HSE run on KNaLiAs [#31] finished: theoretical band gap = 0.95 eV
r2SCAN, from the optical spectrum run on Nb2N3 [Pnma] finished: plasma energy of the free electrons = 2.62 eV
r²SCAN run on Ti2ReB2 [#127] finished: volume = 11.1 Å³ per atom [expt.: volume = 11.09 Å³/atom (diffraction)]
r²SCAN run on NiPtO3 [#14] finished: largest atomic moment = 1.58 μB, magnetisation = 0.00 T, lead of parallel spins over the best other order = -2 meV per magnetic atom
r2SCAN+rVV10 run on KZnInSbAs [Pnma], (101) surface (remark: may be polar) finished: surface energy = 0.60 J/m²
r²SCAN run on Y5RhAu9 [I4mm] finished: shear modulus = 36 GPa, Young's modulus = 98 GPa
r2SCAN+rVV10 run on KNaAl2Bi2Sb6 [#31], temperature: 300 finished: lattice thermal conductivity in its best direction at 300 K by the Boltzmann equation in r2SCAN = 1.72 W/(m K), mean lattice thermal conductivity with one isotope of each element at 300 K by the Boltzmann equation in r2SCAN = 0.90 W/(m K), share of the heat-carrying phonons' scattering that is by four-phonon collisions at 300 K by the Boltzmann equation in r2SCAN = 16.6 %, free path beyond which half of the heat is carried at 300 K by the Boltzmann equation in r2SCAN = 11.7 nm, lattice thermal conductivity along a at 300 K by the Boltzmann equation in r2SCAN = 1.72 W/(m K), lattice thermal conductivity along b at 300 K by the Boltzmann equation in r2SCAN = 0.46 W/(m K)
HSE run on Li3Ba2NbP4 [#164] finished: theoretical band gap = 0.67 eV
HSE06 with spin-orbit coupling where it matters, over all directions run on Ca2GeTeO7 [#74], carriers: both finished: mean electron effective mass = 0.36 electron masses
HSE run on SiTe2O8 [#4] finished: net magnetic moment = 0.00 μB per atom
GGA-PBEsol run on PdPt2Al6 [#164] finished: formation energy = -0.78 eV per atom
r²SCAN run on BaMgMo3O8 [#186], (10-13)-oriented surface (remark: may be polar) finished: surface energy = 1.07 J/m²